Computed values

crystal  symmetry  method  mean atomic volume [A^3/atom]  observed
tetragonal Rb2TeO4  P4_122  r2SCAN meta-GGA  19  -
orthorhombic BaAgH  Cmcm  r2SCAN+rVV10  24  -
tetragonal NaAlH4  I-4  r2SCAN meta-GGA  15  NaAlH4 (I41/a): volume 11.92 Å³/atom (diffraction)
rhombohedral RbSrCl3  R-3  r2SCAN+rVV10  35  -
β-TeI  C2/m  r2SCAN+D4  40  volume 37.97 Å³/atom (diffraction)
tetragonal Cu3GaSe4  P-4m2  DFT (PBEsol)  21  -
monoclinic CaGeSe2  Pm  r2SCAN+rVV10  25  -
C15 Laves phase BaPd2  -  r2SCAN meta-GGA  21  -
monoclinic CdZn(SCN)4  C2  r2SCAN meta-GGA  21  -
rhombohedral PtSnS  R3  r2SCAN+rVV10  19  -
tetragonal TiRuH  P4/mmm  r2SCAN meta-GGA  11  -
monoclinic Li2Sn2O5  C2/m  r2SCAN meta-GGA  11  -
Sr2P2Se6  P21/c  r2SCAN meta-GGA  27  volume 26.68 Å³/atom (diffraction)
Sr3Ca2SnS6  C2/m  r2SCAN meta-GGA  26  -
hexagonal Mg2Al  P-62m  DFT (PBEsol)  20  -
monoclinic NbWO5Cl  Pm  r2SCAN+rVV10  16  -